Experiment gives GaTaO4 (P2/c) a band gap of 4.61 eV (powder, diffuse reflectance).
Task: estimate the HSE result for GaTaO4 in C2/m.
Answer: computed direct band gap 5.61 eV, computed band gap including spin-orbit coupling 5.42 eV and computed minimum direct band gap with spin-orbit coupling 5.61 eV

Q: What does r²SCAN+U give for SrCeScO4 in Cmc21?
A: The effective electron mass in the c direction is 7.2 mₑ.

Q: What does r²SCAN+U give for GdMn2O5 in Pbam?
A: The bulk modulus is 173 GPa.

Q: What does r²SCAN+U+rVV10 shifted to the HSE06 gap give for NaBiVCl6 in P-31c?
A: The long-wavelength refractive index is 1.92, the high-frequency dielectric constant is 3.69, the refractive index at 589 nm is 1.98, the static electronic birefringence is 0.064, the birefringence at 589 nm is 0.073 and the Vd is 22.

Task: estimate the r²SCAN result for BaAgRhF6 in P312.
Answer: occupation n_4d per Ag atom 10, VBM-referenced center of mass of the occupied Ag 4d partial DOS -0.95 eV, occupation n_5p per Ba atom 5.9, VBM-referenced center of mass of the occupied Ba 5p partial DOS -11.34 eV, occupation n_4d per Rh atom 7.0 and VBM-referenced center of mass of the occupied Rh 4d partial DOS -1.83 eV

Q: What does r²SCAN give for Am in P63/mmc?
A: The occupation n_6d per Am atom is 1.7, the occupied Am 6d band center relative to the Fermi level is -1.28 eV, the occupation n_5f per Am atom is 6.7 and the occupied Am 5f band center relative to the Fermi level is -0.78 eV.

Q: What does r²SCAN give for Ba2YNbO6 in Pn-3?
A: The electron effective mass is 0.79 mₑ.

Task: estimate the r²SCAN+rVV10 result for La4As3Te in Pmmm.
Answer: first-neighbor distance r(La–As) 3.01 Å and first-neighbor distance r(La–Te) 3.12 Å

Q: What does r²SCAN+rVV10 give for Na2AuTeI6 in P1?
A: The magnitude of the Te spin magnetic moment with spin-orbit coupling is 0.30 μ_B.

Task: estimate the HSE result for Tl2Cu2US4 in C2/m.
Answer: computed direct band gap 2.13 eV

Task: estimate the r²SCAN result for Rb2Ga2Sb2O7 in P-3m1.
Answer: hydrostatic pressure coefficient of the energy gap -49.8 meV/GPa, computed volumetric deformation potential of the energy gap 2.04 eV, computed aV (lowest direct gap) 1.26 eV and B 40.9 GPa

Q: What does r²SCAN+rVV10 give for KIn2Br3 in I4/mmm?
A: The first-neighbor distance r(K–Br) is 3.22 Å and the first-neighbor distance r(In–Br) is 3.27 Å.

Task: estimate the r²SCAN result for NaZn(SO4)F in C2/c.
Answer: modulus of rigidity 30.4 GPa, Young's modulus (Y) 79.8 GPa, Poisson's ratio 0.31, crystal density 3.65 g/cm^3, B 68.8 GPa and universal anisotropy 0.92

Q: What does r²SCAN give for LaMg2SnGe in I4mm?
A: The real dielectric function ε1(633 nm) is 1.1 and the dielectric loss factor ε″ at 633 nm wavelength is 20.

Q: What does r²SCAN+U give for 6H-BaFeO3 in P63/mmc?
A: The Ba 5d projected DOS at the Fermi level (states/eV per Ba atom) is 0.022, the Fe 3d projected DOS at the Fermi level (states/eV per Fe atom) is 0.26 and the O 2p projected DOS at the Fermi level (states/eV per O atom) is 0.24.

Q: What does r²SCAN give for La2MgCu4Zn3 in P-4m2?
A: The CIE L* is 82, the CIELAB a* (+ red, − green) is 0.00, the CIELAB b* is 3 and the C* value in CIELAB color space is 3.